Computed values

We ran optPBE-vdW on LiTiIrSn (No. 216) and found that its conduction-band effective mass is 0.92 m₀.
When WNi7 (No. 139) is calculated with EAM (force field) (remark: without LO-TO splitting), the highest-frequency Γ mode without LO–TO splitting is 313 cm^-1.
When CrSBr (No. 59) (on the lattice of CrSCl) is calculated with v2-sregTM, the magnetization M is 1.00 Bohr magnetons per atom. Experiment gives unstrained CrSBr (orthorhombic layered van der Waals, Pmmn) a saturation moment per atom of 0.9167 μB (single crystal, in a saturating field, magnetization).
We ran r²SCAN+rVV10 on Ta2Co5NiAl4 (No. 139) and found that its electronic density of states near the Fermi level (within about 0.4 eV) is 0.522 states/eV per atom.
We ran r²SCAN+rVV10 on La2Ir3NiP4 (P-4m2) and found that its electronic density of states near the Fermi level (within about 0.2 eV) is 0.558 states/eV per atom.
When C46H54Si2 (No. 2) is calculated with HSE06+D3(BJ) (remark: doubtful: the cell isn't fully relaxed), the conduction-band effective mass is 3.38 m₀.
When Cu2ZnBr2I2 (No. 1) is calculated with GFN1-xTB (tight binding), the mh* (harmonic average over directions) is 1.301 m₀, the G_VRH is 10.65 GPa, the isotropic Young's modulus in the Voigt–Reuss–Hill (VRH) scheme is 27.61 GPa, the ν_VRH is 0.296 and the vL (polycrystal) is 2.774 km s⁻¹.
When XeC2O4F2 (No. 12) (-3% biaxial strain in the (100) plane) is calculated with rVV10, the lowest Γ-point phonon frequency excluding acoustic modes (imaginary reported as negative) is 49.76 cm^-1.
We ran BEEF-vdW on Ni5Cu7 (No. 65) and found that its magnetization M is 0.09 Bohr magnetons per atom.
When AgCu2I4 (No. 111) (-1% biaxial strain in the (110) plane) is calculated with DFT (PBEsol), the electronic density of states near the Fermi level (within about 0.2 eV) is 0.715 states/eV per atom, the E_strained − E_unstrained is 0.793 meV/atom and the average in-plane stress (tensile positive) is -0.416 GPa.
When In2Ga2P3As (Pm) (+0.75% biaxial strain in the (001) plane) is calculated with DFT (r2SCAN), the V/N is 23.8 Å³ per atom.
When ordered Cd0.8Zn0.2S (No. 160) (+2.4% biaxial strain in the (0001) plane) is calculated with hybrid DFT (HSE06), the computed lowest direct band-gap energy E_dir is 2.127 eV.